Calculated properties

BaRhPbBi in Cmcm; r2SCAN+rVV10; volume: 29.3 Å³/atom
TbRhO3 in Pnma; r²SCAN; volume: 11.5 Å³/atom; vs experiment: volume 11.51 Å³/atom (294 K, diffraction)
Rb2PdC2 in Pnnm; r2SCAN+rVV10; volume: 25.9 Å³/atom; vs experiment: Rb2PdC2 (P-3m1): volume 26.30 Å³/atom (diffraction)
MoC in R3m; r²SCAN; volume: 10.4 Å³/atom
Y3CuO6 in Cmmm; r2SCAN+rVV10; volume: 13.5 Å³/atom
HgTi2Si2N5 in R-3m; r2SCAN+rVV10; volume: 11.6 Å³/atom
ScReC2 in P63/mmc; r²SCAN; volume: 10.7 Å³/atom
HfAu2 in I4/mmm; r²SCAN; volume: 18.3 Å³/atom